First-principles data

| Crystal | Symmetry | System | Method | Remark | Result | experimental value |
|---|---|---|---|---|---|---|
| ordered InP0.25As0.75 | Pmm2, orthorhombic | (001) in-plane biaxial strain of +3.6%, no out-of-plane cell relaxation | PBE | - | lowest ω_opt(Γ) (< 0 if imaginary) 52.28 cm-1 | - |
| soda niter (NaNO3) | - | +0.75% biaxial strain parallel to (0001) | PBEsol | without LO-TO splitting | maximum zone-center phonon frequency (no LO-TO splitting) 1411 cm-1 | NaNO3 (R-3c): highest zone-centre phonon 1384 cm⁻¹ (powder, film, micro-Raman) |